First-principles data

Compound, Space group, Case, Method, Remark, Mean atomic volume [Å3/atom], observed
C1 La2 Ni1 Zn1, "P4/mmm, #123", -, HISS, -, 21.2, -
Al5 Ir4 Rh1, "P4/m, #83", -, GGA-PBEsol, -, 13.3, -
Mo1 Nb3 W2, "P2/m, #10", -, HISS, -, 16.6, -
B2 Ir1 Ni1 Sr1, "I-4m2, #119", -, r2SCAN+rVV10, -, 14.7, -
Ni1 Si1 Sr1, "P4/nmm, #129", under biaxial strain of +1% in the (001) plane, GGA-PBEsol, -, 22.6, -
ordered In0.8Ga0.2P0.8As0.2, "I-4m2, #119", -, PET-OMat-S (machine-learned potential), -, 25.9, -
YP5, P21/m, -0.8% uniaxial strain along [010], HSE, -, 20.1, -
ordered Zn0.5Hg0.5S, "Pmn21, #31", -, GGA-PBEsol, -, 23.1, -
Al1 As1 Ga5 P5, "P3m1, #156", -, HSE, -, 20.8, -
O4 Pt1 Ru1, "Cmmm, #65", -, HSE, -, 10.5, -
Mg3HgS4, P-43m, +3% biaxial strain in the (110) plane, GGA-PBEsol, -, 23.9, -
Mo1 P1 Rh1, "P-62m, #189", -, MACE-MPA-0 (machine-learned potential), -, 13.5, -
Rb4Br3I, Cmmm, -, BEEF-vdW, -, 46.9, -
Ba2Bi2O2Te3, C2/m, -, r²SCAN, -, 30.8, -
Co1 La1 Ni1 P2, "I-4m2, #119", under biaxial strain of +1% in the (001) plane, PET-OMat-S (machine-learned potential), -, 16.0, -
Ca1 Cd1 F2 H2 O2, "Pm, #6", -, r²SCAN, -, 11.8, -
Al1 Ta1, "P-6m2, #187", -, GGA-PBEsol, -, 16.8, -
Ag2 Al1, "I4/mmm, #139", -, EAM (force field), doubtful: it relaxed to a cell whose proportions differ from the given one's by over 8%, 17.5, -
ordered Ga0.5Al0.5P0.5Sb0.5, "I212121, #24", -, LDA, -, 23.8, -
Al1 Li1 O2, "I-42d, #122", -, vdW-DF, -, 10.7, Al1 Li1 O2 (P41212): volume 10.52 Å³/atom (diffraction)
BaSiF6, Fm-3m, +4.5% biaxial strain in the (001) plane, vdW-DF-cx, -, 21.4, unstrained BaSiF6 (R-3m): volume 13.08 Å³/atom (diffraction)
MoIr3Al2, P4/mmm, -, HSE, -, 13.7, -
ordered In0.6Ga0.4Sb, "R3m, #160", -, PET-OMAD-S (machine-learned potential), -, 32.2, -
Br1 H1 Sn1 Te1, "R3m, #160", -, r2SCAN+D3(BJ), -, 23.3, -
ordered W1.5Mo0.5Rh, "Fmm2, #42", -, HSE, -, 15.5, -
ordered CoGa0.25Al0.75, "Pmmm, #47", -, r2SCAN+rVV10, -, 11.2, -
Cu6 Ir1 Rh1, "P4/mmm, #123", -, PET-OMat-S (machine-learned potential), -, 12.5, -
Al2 Ga1 N3, "P-3m1, #164", -, SevenNet-0 (machine-learned potential), -, 8.7, -
chalcopyrite CuInSe2, "I-42d, #122", -, GGA-PBEsol, -, 24.1, volume 24.24 Å³/atom (diffraction)
Ba1 O2 Rh1, "Cmcm, #63", -, r²SCAN, -, 16.9, -
Hg3 S1 Se2, "P3m1, #156", -, HISS, -, 27.6, -
Cu4 In1, "I4/m, #87", -, r²SCAN, -, 13.4, -